DFT results

When monoclinic NaVO2 [P2/c] is calculated with GAM, the N(E) within ~0.4 eV of EF is 0.626 states/eV per atom and the largest atomic spin magnetic moment is 1.674 μB. Experiment gives NaVO2 (C2/m) an ordered moment of 0.98 μB (powder, for V).
We ran v2-sregTM on orthorhombic TiCr2NbO8 [C222] (4.5 GPa) and found that its N(E) within ~0.4 eV of EF is 0.199 states/eV per atom, its spin polarisation near the Fermi level is 99.83 % and its largest atomic spin magnetic moment is 2.372 μB.